Within DFT-HSE06, dimagnesium silicate (Mg2SiO4) (space group I-42d, #122) is found to have a theoretical largest gap near EF of 6.216 eV and a theoretical HOMO-LUMO energy gap ΔEHL of 6.216 eV. Experiment gives Mg2SiO4 (forsterite, Pnma) an optical gap of 7.5 eV (single crystal, onset of absorption, possibly excitonic, band gap may be higher, optical transmission).
Cd on the Zn site in ZnReF6 (space group R-3, #148) (1 out of 4) was studied in DFT-HSE06, where its theoretical largest gap near EF equals 3.869 eV, its theoretical HOMO-LUMO energy gap ΔEHL equals 3.869 eV, its total magnetization of the cell equals 12 μB and its largest atomic spin magnetic moment equals 1.827 μB.
Fe on the Cu site in GeCu2O4 (space group C2/c, #15) (1 out of 8) was studied in r²SCAN+rVV10 (remark: doubtful: the moment doesn't fit the electron count, so bands are partly filled on this k-mesh), where its theoretical largest gap near EF equals 0.744 eV and its theoretical HOMO-LUMO energy gap ΔEHL equals 0.000 eV.
Ir on the Rh site in CdRh2O4 (space group I4_1/amd, #141) (1 out of 8) was studied in M06-2X, where its theoretical largest gap near EF equals 5.545 eV and its theoretical HOMO-LUMO energy gap ΔEHL equals 5.545 eV.
Within DFT-HSE06, SrHfO3 (space group Cmcm) is found to have a theoretical largest gap near EF of 5.520 eV and a theoretical HOMO-LUMO energy gap ΔEHL of 5.520 eV. Experimentally, SrHfO3 (cubic perovskite, Pm-3m) has a band gap of 6.1 eV.
KLa2TaO6 (space group R3, #146) was studied in TPSSh, where its theoretical largest gap near EF equals 4.695 eV and its theoretical HOMO-LUMO energy gap ΔEHL equals 4.695 eV.
Within SCAN, Sn2GeSi9 (space group P1, #1) is found to have a theoretical largest gap near EF of 0.411 eV and a theoretical HOMO-LUMO energy gap ΔEHL of 0.411 eV.
Er on the U site (site 1 of 3) in β-uranous-uranic oxide (1 out of 12) was studied in PBEsol0 (remark: doubtful), where its theoretical largest gap near EF equals 2.454 eV. In experiments on U3O8 (Amm2), the band gap is 1.89 eV (film, UV-vis spectroscopy).